crystal  space group  theory  volume [Å³ per atom]  measured
GaIn2N3  No. 9  r2SCAN meta-GGA  14.1  -
Pt8Pd  No. 139  EAM (force field)  15.0  -
ordered Hf0.5Ti0.5GeO4  No. 44  HSE06 hybrid DFT  10.3  -
ordered Sr0.5Ca0.5WO4  No. 3  DFT (PBEsol)  13.2  -
stibnite Sb2S3  Pnma  DFT-LDA  22.9  volume = 24.16 Å³/atom (diffraction)
GePtO4  No. 65  r2SCAN+rVV10  10.0  -
ordered Cs0.5Rb0.5HBr2  No. 97  SCAN+rVV10  31.7  -
ordered Mg0.5Zn0.375Hg0.125F  No. 166  r2SCAN meta-GGA  16.2  -
ordered Ta0.5Nb0.5S2  No. 109  DFT (PBEsol)  19.7  -
Mn3Ir3Co3PbSi2  No. 44  DFT (PBEsol)  12.9  -
CsMo3Te3  No. 176  DFT (PBEsol)  28.8  -
ordered CsRhSe0.5S1.5  No. 8  HSE06 hybrid DFT  22.9  -
ordered SrPbSi0.75Ge0.25  No. 6  r2SCAN meta-GGA  29.0  -
LaYSb  No. 129  SevenNet-l3i5 (machine-learned potential)  31.0  -
CaMg2CdTe3Se  No. 71  HSE06 hybrid DFT  27.0  -
L12 ZrPt3  Pm-3m  EAM (force field)  17.5  volume = 15.88 Å³/atom (diffraction)
Co6Ni3Cu  No. 38  EAM (force field)  11.1  -
Ti4Cu5Ag7  No. 215  MACE-MPA-0 (machine-learned potential)  15.8  -
SrInN  P4/nmm  DFT (PBEsol)  20.3  -
CoCuSn4  No. 166  DFT (PBEsol)  20.3  -
Nb2V2C3  No. 12  r2SCAN meta-GGA  11.4  -
Pt2Ni2Cu5Al  No. 5  DFT (PBEsol)  12.2  -
Sc2AsS  No. 166  SevenNet-0 (machine-learned potential)  19.3  -
PdNiAu2Sn6  No. 14  r2SCAN meta-GGA  21.9  -